Simulation summary

Q: What does PBEsol give for the (11-20) surface of HfZrCN (R3m) (4.9 Å film)?
A: The WF is 3.46 eV.

Q: What does PBEsol give for a neutral Hf antisite on the Zr site (Hf_Zr) in intermetallic Hf3Zr (Pmm2, #25) (hafnium-rich, 32 atoms/cell)?
A: The formation enthalpy is 0.00 eV.

Q: What does r2SCAN give for a (10-10) surface slab of scandium vanadium nitride Sc2VN3 (film thickness ~8 Å, {211}-oriented with respect to the parent cubic axes, In in place of the outermost Sc)?
A: The net spin moment is 0.13 Bohr magnetons per atom.

Task: estimate the LDA result for a (110)-oriented cubic BAs surface (8.5 Å slab).
Answer: electron affinity χ 4.90 eV

Q: What does PBE give for a (11-20)-oriented Ga5PAs4 surface (R3m, #160) (6.0 Å slab)?
A: The valence band maximum below the vacuum level is 5.08 eV.

Q: What does PBE give for Mg3HgGe2Se8 (C2)?
A: The energy of mixing ΔE_mix (reference states: Hg2GeSe4 and Mg2GeSe4, both in space group I-4) is 0.042 meV/atom.

Task: estimate the LDA result for a neutral N interstitial in GaN (P63mc) (under +3.6% of biaxial strain in the (0001) plane, 36-atom cell) (remark: doubtful).
Answer: calculated largest energy gap near the Fermi level 0.431 eV
Experiment gives undoped GaN (P63mc) a band gap of 3.4 eV (bulk).

Task: estimate the PBEsol result for a (11-20)-oriented InAl2P2As surface (P3m1, #156) (6.0 Å slab).
Answer: mean distance to the closest neighbouring atom 2.400 angstrom, film thickness (nucleus to nucleus) 4.897 angstrom and closest atom–atom distance 2.323 angstrom

Q: What does PET-MAD-S 1.6 (machine-learned potential) give for a sheet of Ge4TeSe3 (remark: doubtful: it relaxed to a cell whose proportions differ from the given one's by over 8%)?
A: The mixing energy relative to isostructural GeSe and GeTe sheets is 10.13 meV/atom.

Q: What does PBEsol give for Hf6Ni16Ge7 (Fm-3m)?
A: The average DOS within approximately ±0.4 eV of the Fermi level is 0.597 states/eV per atom.

Task: estimate the LDA result for a (11-20) film of BAlN2 (about 9 Å thick (on the ordered crystal's own axes), with Sb for the outermost Al).
Answer: electron affinity χ 2.15 eV

Task: estimate the PBEsol+D3(BJ) result for a (11-20)-oriented α-LiAlO2 surface (8.5 Å slab).
Answer: calculated direct band gap 3.574 eV

Task: estimate the MACE-MPA-0 (machine-learned potential) result for a (001) slab of titanium nitride TiN (10.4 Å slab).
Answer: γ_surf 1.24 J/m²

Q: What does r2SCAN give for the (110) surface of zinc-blende AlAs (F-43m) (4.0 Å film)?
A: The mean distance to the closest neighbouring atom is 2.385 angstrom, the film thickness (nucleus to nucleus) is 2.429 angstrom and the closest atom–atom distance is 2.385 angstrom.

Q: What does LDA give for a (010)-oriented GaAl4P4As surface (Cm, #8) (5.9 Å slab) (remark: doubtful: it includes the strain energy of another functional's geometry)?
A: The γ_surf is 1.08 J/m².

Task: estimate the PBE result for wurtzite ZnTe (P63mc).
Answer: calculated energy gap 1.36 eV
In the lab, ZnTe (P63mc) shows a band gap of 2.3 eV (nanostructure, micro-photoluminescence of single nanowires at room temperature).

Task: estimate the PBE result for a neutral Mg vacancy (site 2 of 3) in Mg3CdZn4O8 (Pm) (32-atom cell).
Answer: average outward movement of the atoms coordinating the defect site 0.323 angstrom and maximum atomic displacement in the host lattice 0.514 angstrom

Task: estimate the r2SCAN+D3(BJ) result for P substituting for S (P_S) (site 5 of 8) in niobium tungsten molybdenum sulfide NbWMo2S8 (P1, #1) (1 out of 24).
Answer: unit-cell parameter a 3.227 angstrom, unit cell dimension b 7.054 angstrom, cell parameter along the c axis 9.555 angstrom, mean dopant–neighbour distance over the 3 closest atoms 2.408 angstrom and change in average atomic volume -0.534 %

Q: What does optB88-vdW give for the hafnium zirconium nitride HfZr2N3 (P-6m2, #187)?
A: The average DOS within approximately ±0.4 eV of the Fermi level is 0.255 states/eV per atom.

Q: What does RPBE give for a neutral Co-on-Ti antisite in TiCoGe2Si2 (R3m) (24-atom cell, from the pure elements) (remark: doubtful: it includes the strain energy of another functional's geometry)?
A: The formation enthalpy is 1.61 eV.

Q: What does PBEsol give for a (001)-oriented pyrite-type NiS2 surface (11.0 Å slab)?
A: The γ_surf is 0.35 J/m².

Q: What does PBEsol give for a (110) slab of zirconium titanium nitride ZrTi3N4 (P4/mmm, #123) (4.3 Å slab)?
A: The WF is 2.56 eV.

Q: What does PBE give for ScBi3O4Se2 (Amm2, #38)?
A: The harmonic average of the effective mass of holes over crystal directions is 0.650 m₀ and the ω_max(Γ) of the simulation cell is 543.9 cm⁻¹.

Q: What does revPBE give for a (110) slab of cadmium telluride CdTe (7.0 Å slab)?
A: The valence band maximum below the vacuum level is 5.18 eV.
Experimentally, the (110) surface of CdTe (F-43m) has an ionisation energy of 5.78 eV ((110) face).

Q: What does HSE06@PBE give for a 2D sheet of MoSSe (P-3m1, #164) (2L)?
A: The valence band maximum below the vacuum level is 4.68 eV.

Task: estimate the PBEsol result for a (001)-oriented rocksalt HfN surface (15.9 Å slab).
Answer: WF 2.40 eV
In experiments on HfN (Fm-3m), the work function is 3.7 eV.

Q: What does r2SCAN give for Si5C3Ge2 (Cm, #8)?
A: The average DOS within approximately ±0.4 eV of the Fermi level is 0.103 states/eV per atom.

Q: What does r2SCAN give for neutral H in an interstitial position (H_i) in half-Heusler LaPtBi (F-43m, #216) (24-atom simulation cell)?
A: The maximum atomic displacement in the host lattice is 0.135 angstrom.

Q: What does PBEsol give for SnGeHfSiO8 (Imm2, #44)?
A: The energy of mixing ΔE_mix (reference states: SnGeSi2O8 and SnGeHf2O8, both in space group Imm2) is 33.00 meV/atom.

Q: What does LDA (VWN) give for a 2D sheet of HfSeTe (P3m1, #156) (3L)?
A: The average DOS within approximately ±0.2 eV of the Fermi level is 0.238 states/eV per atom.

Q: What does PBEsol give for a (0001)-oriented hexagonal La2O3 surface (18.1 Å slab)?
A: The mean distance to the closest neighbouring atom is 2.414 angstrom, the film thickness (nucleus to nucleus) is 16.23 angstrom and the closest atom–atom distance is 2.334 angstrom.

Q: What does PBEsol give for Cd substituting for Ga (Cd_Ga) in a sheet of gallium sulfide GaS (1 out of 18) (remark: doubtful)?
A: The valence band maximum below the vacuum level is 6.09 eV.